Formula; Space group; System; experiment; Theory; Remark; ω_max(Γ) [cm⁻¹]
delafossite copper indium oxide; -; -; highest zone-centre phonon = 678 cm⁻¹ (3-layer polytype, powder, Raman); PET-OMat-S (machine-learned potential); without LO-TO splitting; 627
rhombohedral HgZnSeTe; R3m; +2% uniaxial strain along [11-20]; -; Stillinger-Weber (force field); without LO-TO splitting; 289
HfWN2; P-6m2; -; -; SevenNet-l3i5 (machine-learned potential); "doubtful: it relaxed to a cell whose proportions differ from the given one's by over 8%; without LO-TO splitting"; 876
tetragonal RuCoNiSi₆; I4mm; -; -; SevenNet-0 (machine-learned potential); without LO-TO splitting; 361
trigonal Ga₃AlAs₄; P3m1; +1.5% uniaxial strain along [0001]; -; MACE-MPA-0+D3(BJ) (machine-learned potential); without LO-TO splitting; 341
monoclinic KBiHf₂O₆; C2/m; -; -; MACE-MPA-0 (machine-learned potential); without LO-TO splitting; 731
trigonal Se; P3221; -; highest zone-centre phonon = 237 cm⁻¹ (trigonal, A1 Raman); rVV10; without LO-TO splitting; 193
hexagonal ScAl₃C₃; P6₃/mmc; +1% uniaxial strain along [0001]; -; r²SCAN; without LO-TO splitting; 806
tetragonal Cd₂HfSnO₆; P4/mmm; -; -; MACE-MPA-0 (machine-learned potential); without LO-TO splitting; 779
hcp Sn; P63/mmc; at 4.5 GPa; Sn (β-Sn, I41/amd): highest zone-centre phonon = 126.6 cm⁻¹ (Γ5 mode, zero-pressure value of fit to pressure data, Raman spectroscopy); GFN1-xTB (tight binding); without LO-TO splitting; 245
Ti2O3; R-3c; -; highest zone-centre phonon = 567 cm⁻¹ (298 K, Eg mode, Raman); r²SCAN; without LO-TO splitting; 550
BPS4; I222; +3.6% biaxial strain in the (001) plane; -; PBEsol+D3; without LO-TO splitting; 717
cubic CuCoAl₂; Fm-3m; on the lattice of IrCoAl2; -; PBEsol; without LO-TO splitting; 311
Zr2CN; P4/mmm; -; -; LDA; without LO-TO splitting; 531
AlB2-type NbB2; P6/mmm; +2% uniaxial strain along [0001]; -; LDA; without LO-TO splitting; 820
hexagonal indium mononitride; -; -2.25% biaxial strain in the (10-10) plane, other dimensions held; InN (F-43m): highest zone-centre phonon = 457 cm⁻¹ (film, Raman scattering); PBE; without LO-TO splitting; 572